r²SCAN predicts that LaLuAsBi [R3m] (on the lattice of LaLuSbBi) has a mean nearest-neighbour (NN) spacing of 3.113 Å and an average nearest-neighbor distance at the 6-coordinate As site of 3.107 Å.
PET-OMAD-S (machine-learned potential) gives Mg$_2$Sc$_2$Pd$_3$Pt$_9$ [Fmm2] a Voigt–Reuss–Hill shear modulus of 80.62 GPa, a Hill-averaged Young's modulus of 213.0 GPa, an energy relative to the I4/mmm ordering of 2.192 meV/atom, a Poisson's ratio (Hill) of 0.321, a polycrystalline longitudinal elastic wave velocity v$_l$ of 4.490 km s⁻¹ and a v$_t$ (polycrystal) of 2.305 km s⁻¹.
BEEF-vdW gives C$_6$Al$_2$Cl$_{10}$N$_2$S$_4$ [P$\bar{1}$] (at 2 GPa) a calculated smallest valence-to-conduction band gap at the same k-point of 0.851 eV.
MACE-MPA-0 (machine-learned potential) predicts that W$_4$Ni [I4/m] (-1% biaxial strain in the (001) plane) has a volume of 15.0 A^3/atom.
PET-MAD-S 1.6 (machine-learned potential) gives Cs$_4$AuI$_2$Cl [P$\bar{1}$] a softest optical mode frequency at q = 0 (negative if unstable) of 17.80 cm⁻¹.
r²SCAN gives MoCr$_5$AlGa [Pmm2] (-1.2% biaxial strain in the (001) plane) a length of lattice vector a of 4.559 Å, a b lattice parameter of 4.563 Å, a cell length c of 4.693 Å, a ρ$_{calc}$ of 7.699 g/cm3, a mean nearest-neighbour (NN) spacing of 2.345 Å and a shortest bond length from Al to its first coordination sphere of 2.531 Å.
HISS gives Ni$_3$Sb$_2$ [Ibam] (-1% biaxial strain in the (001) plane) a DOS near E$_F$ (about ±0.2 eV) of 0.306 states/eV per atom, an energy relative to the unstrained structure of 1.807 meV/atom and a mean in-plane normal stress in the tension-positive convention of -2.120 GPa.
vdW-DF2 predicts that B$_7$N$_5$P$_2$ [I$\bar{4}$m2] has a calculated smallest valence-to-conduction band gap at the same k-point of 1.710 eV.
PBEsol gives Ba$_2$AgIn$_2$O$_6$ [C2/m] a 589 nm reflectivity of 15.91 %, a 589 nm refractive index of 2.315, an imaginary refractive index (589 nm) of 0.151, a 193 nm refractive index of 1.906 and an imaginary refractive index (193 nm) of 0.796.
r²SCAN predicts that HfSn$_3$O$_8$ [P422] has a volume of 11.1 A^3/atom.
Experimentally, unstrained MnAl (τ, P4/mmm) has an ordered moment of 1.94 μB (for Mn). LDA predicts that MnAl [Pm-3m] (+2.4% biaxial strain in the (001) plane, other dimensions held) has a DOS near E$_F$ (about ±0.2 eV) of 1.068 states/eV per atom, a mean magnitude of the group velocity on the Fermi surface of 2.655 10⁵ m/s, a spin polarization near the Fermi level of -82.28 %, a highest spin magnetic moment among all atomic sites of 1.739 μB, an energy relative to the unstrained structure of 14.16 meV/atom and a mean in-plane normal stress in the tension-positive convention of 7.622 GPa.
PBEsol gives ZrSiC$_2$ [P3m1] (+2% biaxial strain in the (0001) plane) a volume of 13.5 A^3/atom.
rSCAN predicts that Rb$_4$MoS$_4$ [P$\bar{4}$3m] (+1.2% shear strain between [110] and [001]) has a total magnetic moment per atom of 0.22 μB/atom.
HSE06+D3 gives Sn4GeS4Se6 [P3m1] a calculated energy gap of 0.65 eV.
r²SCAN predicts that Zr$_5$CdPb$_3$ [P6$_3$/mcm] (+0.5% biaxial strain in the (0001) plane) has an out-of-plane strain normal to (0001) of -0.258 %.
As measured, Pt (native platinum, Fm-3m) has a density of 21.45 g/cm³. PBEsol predicts that hcp Pt has a ρ$_{calc}$ of 21.40 g/cm3, a mean nearest-neighbour (NN) spacing of 2.725 Å, a length of lattice vector a of 2.725 Å, a cell length c of 4.709 Å and a smallest separation between any platinum atom and another atom of 2.725 Å.
In the lab, unstrained KCdF3 (Pnma) shows a refractive index of 1.46 (at 589 nm). PBEsol gives cubic KCdF3 [Pm-3m] (on the lattice of RbCdF3) an E$_{onset}$ (α = 10 μm⁻¹) of 5.042 eV, a 589 nm reflectivity of 4.676 %, a 589 nm refractive index of 1.552, an imaginary refractive index (589 nm) of 0.000, a 193 nm refractive index of 1.663 and an imaginary refractive index (193 nm) of 0.556.
rev-vdW-DF2 gives Ti$_4$S$_2$Se$_5$Te [P3m1] a volume of 21.4 A^3/atom.
LDA predicts that TiMoS$_2$Te$_2$ [P$\bar{6}$m2] (+2.25% biaxial strain in the (0001) plane) (remark: doubtful: the smearing may have much effect on the result) has a total magnetic moment per atom of 0.00 μB/atom.
r²SCAN gives Cd$_3$HgZn$_4$Se$_8$ [R3m] (at 3 GPa) an effective mass of electrons of 0.09 m_0.
Measurements on NaAlSiO4 (nepheline, P63) find a formation enthalpy of -2092.8 kJ/mol (298 K). SevenNet-l3i5 (machine-learned potential) gives NaAlSiO$_4$ [I$\bar{4}$] (I-4 order with 33% unlike pairs) an E$_{form}$ of -2.67 eV per atom.
LDA (VWN) gives In$_4$Al$_2$NAs$_5$ [P3m1] a calculated energy gap of 0.00 eV.
PET-OMat-S (machine-learned potential) predicts that Ta3VCo2 [Fmm2] has a volume of 14.9 A^3/atom.
PBEsol gives NpP [Pm$\bar{3}$m] a bulk modulus B$_0$ of 119 GPa.
MACE-MPA-0+D3(BJ) (machine-learned potential) gives AuCN [R3m] a volume of 19.1 A^3/atom.
r²SCAN gives ScHfIrCo [F$\bar{4}$3m] (-2% biaxial strain in the (110) plane) a total magnetic moment per atom of 0.26 μB/atom.
PET-OMat-S (machine-learned potential) gives ordered ZrGa$_{0.75}$Al$_{0.25}$ [Pmm2] a softest optical mode frequency at q = 0 (negative if unstable) of 60.05 cm⁻¹.
PBEsol+DMFT gives CaCoAgSi$_2$ [I$\bar{4}$m2] (on the lattice of CaCoCuSi2) a calculated energy gap of 0.00 eV.
LDA gives MnAu3Ga [P21/m] (spins ferromagnetic) (remark: doubtful: it includes the strain energy of another functional's geometry) an E$_{form}$ of -0.03 eV per atom.
Experiment gives Ga (Cmcm) a volume of 18.68 Å³/atom (257 K, diffraction). HSE12s gives Ga [R$\bar{3}$m] a volume of 18.4 A^3/atom.
HSEsol gives Ti5Co [P4/mmm] a DOS near E$_F$ (about ±0.2 eV) of 0.757 states/eV per atom, a spin polarization near the Fermi level of 3.55 % and a highest spin magnetic moment among all atomic sites of 1.544 μB.
SevenNet-0 (machine-learned potential) gives SrLaN [P4/nmm] (remark: doubtful: it relaxed to a cell whose proportions differ from the given one's by over 8%) a softest optical mode frequency at q = 0 (negative if unstable) of 50.06 cm⁻¹.